crystal & symmetry & case & observed & functional & remark & volume per atom [Å3/atom] \\
\hline
wolframite indium orthotantalate & - & biaxial ε_∥ = +0.5%, (001) plane & unstrained InTaO4 (P2/c): volume = 11.98 Å³/atom (diffraction) & HSE12s & - & 12.0 \\
HfCoP (hafnium cobalt phosphide) & P-62m & - & - & SOGGA & - & 13.2 \\
InGa3Sb2As2 & R3m & - & - & PBEsol & - & 27.0 \\
Pd3In & R-3m & - & - & r²SCAN & - & 16.0 \\
RhMn intermetallic & R-3m & - & RhMn (Pm-3m): volume = 14.20 Å³/atom (diffraction) & PET-OMat-S (machine-learned potential) & not the ground state & 13.3 \\
BaIrRhO6 (barium iridium rhodium oxide) & P312 & ε_[0001] = -0.5%, uniaxial & - & HISS+SOC & - & 14.6 \\
In2Ga2N3As & Pmm2 & biaxial ε_∥ = +1.2%, (010) plane & - & HSE06 & - & 16.1 \\
LaBi2O4Br & P4/mmm & - & - & PBEsol & - & 18.0 \\